* PtPdGeSi (P4mm): PBEsol mean Fermi velocity 8.015 10⁵ m/s
* NiW2 (Fm-3m): PBEsol (remark: doubtful) mean Fermi velocity 3.631 10⁵ m/s
* CuNb (Pm-3m): revPBE mean Fermi velocity 3.877 10⁵ m/s
* YIn3 (Pm-3m), constrained to the YTl3 lattice: SCAN (remark: doubtful) mean Fermi velocity 7.281 10⁵ m/s
* Ag2Bi (P6/mmm): LDA mean Fermi velocity 8.415 10⁵ m/s
* Tl3Al (P-6m2), at 0.5 gigapascals: PBE mean Fermi velocity 8.821 10⁵ m/s
* CsCl-type RhIn: LAK (remark: doubtful) mean Fermi velocity 4.086 10⁵ m/s
* Re2CoGa (Fm-3m): PBEsol (remark: doubtful) mean Fermi velocity 2.339 10⁵ m/s
* HfTiN2 (P-6m2): MS2 (remark: doubtful) mean Fermi velocity 4.163 10⁵ m/s
* B2 IrAl (Pm-3m): PBE mean Fermi velocity 4.345 10⁵ m/s
* hexagonal close-packed nickel, -1.6% [1-100] uniaxial strain: PBEsol (remark: doubtful) mean Fermi velocity 2.006 10⁵ m/s
* simple cubic bismuth (Pm-3m): LDA (remark: doubtful) mean Fermi velocity 17.54 10⁵ m/s
* CuScAsCl (R3m), constrained to the CuAlAsCl lattice: r2SCAN+rVV10 (remark: doubtful) mean Fermi velocity 3.379 10⁵ m/s
* ZrVMnOs (F-43m): r²SCAN mean Fermi velocity 3.988 10⁵ m/s
* Sn2NTe (Pmm2): PBE (remark: doubtful) mean Fermi velocity 6.977 10⁵ m/s
* Bi3Pb (Cm): revPBE (remark: doubtful) mean Fermi velocity 7.519 10⁵ m/s
* NiCu (P-6m2): PBE mean Fermi velocity 3.614 10⁵ m/s
* alpha′-Ag3In (Pm-3m): AM05 mean Fermi velocity 12.27 10⁵ m/s, shear modulus (Hill average) 26.88 GPa, Young's modulus (Hill average) 73.78 GPa, elastic constant C11 110.2 GPa, elastic constant C12 89.33 GPa, elastic constant C44 49.66 GPa [experiment: Ag3In (alloy, P63/mmc): Young's modulus = 82.3 GPa (303 K, nanoindentation)]
* simple cubic tin: PBEsol mean Fermi velocity 13.47 10⁵ m/s
* BaZrO2 (R3m), -2% uniaxial strain along [0001]: PBEsol mean Fermi velocity 1.810 10⁵ m/s
* B2 TiFe: PBE mean Fermi velocity 4.206 10⁵ m/s
* Ti2PtAu (P4/mmm): RPBE (remark: doubtful) mean Fermi velocity 3.070 10⁵ m/s
* HfN (hafnium nitride) (P63/mmc), +3.6% [0001] uniaxial strain: PW91 (remark: doubtful) mean Fermi velocity 5.067 10⁵ m/s
* CdSe (Fm-3m): PBEsol mean Fermi velocity 4.367 10⁵ m/s, shear modulus (Hill average) 30.35 GPa, Young's modulus (Hill average) 79.73 GPa, elastic constant C11 124.6 GPa, elastic constant C12 44.72 GPa, elastic constant C44 25.22 GPa [experiment: CdSe (P63mc): shear modulus = 15.3 GPa, Young's modulus = 50 GPa]
* simple cubic antimony: PBE mean Fermi velocity 15.84 10⁵ m/s, shear modulus (Hill average) 25.59 GPa, Young's modulus (Hill average) 66.40 GPa, elastic constant C11 139.7 GPa, elastic constant C12 11.97 GPa, elastic constant C44 12.35 GPa [experiment: Sb (R-3m): Young's modulus = 77.9 GPa (298 K); Sb (trigonal, R-3m): shear modulus = 20 GPa]
* Au (Im-3m): r²SCAN mean Fermi velocity 14.96 10⁵ m/s
* AuAl3 (Fm-3m): r²SCAN mean Fermi velocity 10.01 10⁵ m/s
* CoPt (Pm-3m): r2SCAN+rVV10 (remark: doubtful) mean Fermi velocity 4.446 10⁵ m/s
* cubic zirconium trialuminide: vdW-DF-cx (remark: doubtful) mean Fermi velocity 7.127 10⁵ m/s
* L12 Ni3Ge, constrained to the Ni3Si lattice: PBEsol mean Fermi velocity 1.649 10⁵ m/s, largest spin moment on one atom 0.000 μB
* AuTlTe2 (I-4m2), -1.5% biaxial strain in the (001) plane: revPBE mean Fermi velocity 6.607 10⁵ m/s
* Cu3Au-type PtCu3: PBEsol (remark: doubtful) mean Fermi velocity 5.463 10⁵ m/s